Simulation summary

| crystal | space group | case | functional | cell volume per atom [Å³/atom] | measured |
|---|---|---|---|---|---|
| Li2AgAl | F-43m | - | PBEsol | 15.2 | volume 16.00 Å³/atom (diffraction) |
| CoNiGe2 | Pmc21 | +2% biaxial strain in the (100) plane | CHGNet 0.3.0 (machine-learned potential) | 13.5 | - |
| ZrHfSrBaO₆ | P2/m | under an applied pressure of 4 GPa | PBE | 14.2 | - |
| Ni₄Ti₄GeSi₃ | Pm | under an applied pressure of 4 GPa | PBEsol | 12.7 | - |
| Al₄PAs₃ | R3m | +1.5% (0001) biaxial strain | LDA | 22.2 | - |
| Zr₂CaBaO₆ | P4/mmm | P4/mmm starting geometry (form 2) | PBE | 14.8 | - |
| Cd2Be3S4Te | R3m | - | PET-OMat-S (machine-learned potential) | 20.1 | - |
| NiPtFe₂ | P4/mmm | - | RPBE | 13.1 | - |
| Zn₂CdMg₂O₅ | R3m | [112̄0] axis strained uniaxially by -2% | PBE | 13.1 | - |
| antifluorite PbMg₂ | - | [001] axis strained uniaxially by -1.5% | PET-OMat-S (machine-learned potential) | 27.3 | unstrained PbMg2 (Fm-3m): volume 26.38 Å³/atom (293 K, diffraction) |
| TiZrPb₂O₆ | P4mm | - | PET-OMAD-S+D3(BJ) (machine-learned potential) | 13.1 | - |
| AlSbO₃ | Pm3̄m | - | PBE | 10.6 | - |
| In3GaN2As2 | P-4m2 | +1% biaxial strain in the (100) plane | PBEsol | 20.0 | - |
| Al₂InN₃ | P3m1 | - | PBEsol | 12.1 | - |
| NbHf₂CN₂ | Imm2 | - | LAK | 11.8 | - |
| GeSiO₄ | Pc | +1.5% (001) biaxial strain | CHGNet 0.3.0 (machine-learned potential) | 15.9 | - |
| Al₅Co₂ | P6₃/mmc | - | PBE | 13.8 | volume 13.67 Å³/atom (diffraction) |
| NbRu3Al2 | Cmmm | +3.6% uniaxial strain along [001] | MACE-MPA-0 (machine-learned potential) | 14.8 | - |
| α-quartz SiO₂ | P3₂21 | - | SevenNet-0 (machine-learned potential) | 13.4 | volume 12.58 Å³/atom (298 K, diffraction) |
| CoNbZrLi | Pmm2 | - | r2SCAN | 15.7 | - |
| 39R-SiC | R3m | [0001] axis strained uniaxially by +2.25% | Tersoff (force field) | 10.5 | unstrained SiC (P3m1): volume 10.34 Å³/atom (diffraction) |
| Sn₂Cu₂AgNi₃ | Pmm2 | - | revPBE | 14.8 | - |
| Mo4GaAlC2 | P-6m2 | - | PBEsol | 13.0 | - |
| NbSn2S3Se3 | P3m1 | -1.5% biaxial strain in the (0001) plane | rev-vdW-DF2 | 23.1 | - |
| LiCuCl2 | P3m1 | - | PBE | 20.4 | - |
| Nb₃Sr₂BaO₉ | P4/mmm | -2.25% (001) biaxial strain | rev-vdW-DF2 | 13.2 | - |
| GeSi₃C₃Sn | P3m1 | +2.4% (112̄0) biaxial strain | LDA | 14.0 | - |
| Zr₃Hf₂O₁₀ | R3̄m | under an applied pressure of 4 GPa | PET-MAD-S 1.6+D3(BJ) (machine-learned potential) | 10.6 | - |
| hcp Re | P6₃/mmc | - | PET-MAD-S 1.6 (machine-learned potential) | 14.7 | volume 14.71 Å³/atom (diffraction) |
| MoSeS | C2/m | -1% (100) biaxial strain | PBE+D3(BJ) | 18.3 | - |
| CoFe2V2O8 | Cmce | - | PBE+U | 11.8 | - |
| Mo₂Ti₂C₃ | R3m | +1% (0001) biaxial strain | PBEsol | 11.3 | - |